Calculations on the (110) surface of CdF2 [P42/mnm] (18.1 Å film) with GGA-PBEsol yield an ionization potential (IP) of 7.97 eV. As measured, CdF2 (Fm-3m) has an ionisation energy of 11.7 eV (photoemission threshold, Ar-sputtered and annealed surface, UPS).

With HISS+SOC, we obtain for the (11-20) surface of NaAg2TlSe2 [P-3m1] (8.9 Å film) an ionization potential (IP) of 5.14 eV.

Calculations on a two-dimensional structure of Br3 Sc1 [R-3] (2L) with HSE12 yield an ionization potential (IP) of 8.27 eV.

With GGA-PBEsol, we obtain for a (010) slab of O3 Sr1 Ti1 [P2_1/m] (7.7 Å slab) an ionization potential (IP) of 5.29 eV. Measurements on O3 Sr1 Ti1 (cubic perovskite, Pm-3m) find an ionisation energy of 7.5 eV ((001) face, photoelectron spectroscopy).

With r2SCAN+rVV10, we obtain for a (100) slab of O1 Si1 Sr3 [Pnma] (10.6 Å slab) an ionization potential (IP) of 1.96 eV.

Calculations on a (11-20) slab of O7 P1 V3 [R3m] (4.0 Å slab) with HISS yield an ionization potential (IP) of 5.14 eV.

With vdW-DF2, we obtain for a (11-20) slab of Br6 Cs1 Sb1 Sr1 [P312] (15.2 Å slab) (remark: doubtful: the cells may differ in a second way, such as a distortion that only some of them made, so their differences needn't come from the stated change) an ionization potential (IP) of 6.67 eV.

With r²SCAN, we obtain for the (100) surface of Na3AuO2 [P42/mnm] (14.5 Å film) an ionization potential (IP) of 3.65 eV.

Calculations on a two-dimensional structure of Se6 Sn2 Zr1 [R-3] (3L) with HSE06+D3 yield an ionization potential (IP) of 6.70 eV.

Calculations on a (001) slab of Cl1 F1 Rb1 [I4/mmm] (9.2 Å slab) with vdW-DF-cx yield an ionization potential (IP) of 5.77 eV.

With r²SCAN, we obtain for a (11-20) slab of Hg1 S1 Te3 Zn3 [P3m1] (8.5 Å slab) an ionization potential (IP) of 5.47 eV.

With HSE, we obtain for a (001) slab of Ge2 La1 Li1 [Pnma] (5.4 Å slab) (remark: doubtful: this k-mesh is coarse for a metal) an ionization potential (IP) of 3.31 eV.

Calculations on a two-dimensional structure of Pt3 S1 Se2 Te3 [Cm] (1L nanosheet) with rev-vdW-DF2 (remark: doubtful) yield an ionization potential (IP) of 5.78 eV.

With HSE, we obtain for the (11-20) surface of CaCdPH [P63mc] (10.5 Å film) an ionization potential (IP) of 4.68 eV.

With GGA-PBEsol, we obtain for the (110) surface of Ge2STe [P21/m] (9.9 Å film) an ionization potential (IP) of 4.82 eV.

With HSE, we obtain for a neutral missing cobalt atom (VCo) in a sheet of Cl3 Co1 (32 atoms per supercell) (remark: doubtful: the cell isn't fully relaxed) an ionization potential (IP) of 7.78 eV.

With r²SCAN, we obtain for the (100) surface of SrGaAlSe4 [P4/nbm] (7.7 Å film) an ionization potential (IP) of 6.40 eV.

Calculations on a sheet of TiSnPtS6 [Cm] (2 layers) with DFT-LDA yield an ionization potential (IP) of 6.34 eV.

Calculations on a (11-20) slab of Br1 Ca4 I1 N2 [R-3m] (7.4 Å slab) with GGA-PBEsol yield an ionization potential (IP) of 3.32 eV.

Calculations on the (11-20) surface of NaFeO6I [P312] (5.0 Å film) with PBEsol+U yield an ionization potential (IP) of 6.68 eV.

With HSE06+D3, we obtain for a two-dimensional structure of Hf1 S4 Ti1 [C2/m] (4L) an ionization potential (IP) of 6.61 eV.

Calculations on a (101) slab of Na1 O2 Tl1 [I4_1/amd] (12.8 Å slab) with OFR2 yield an ionization potential (IP) of 4.53 eV.

Calculations on the (010) surface of Pb4SnS4Se [Cm] (4.2 Å film) with DFT-LDA yield an ionization potential (IP) of 4.82 eV.

Calculations on a (101) slab of Ge1 Mg2 Se4 [I-42m] (5.2 Å slab) with GGA-PBEsol yield an ionization potential (IP) of 6.31 eV.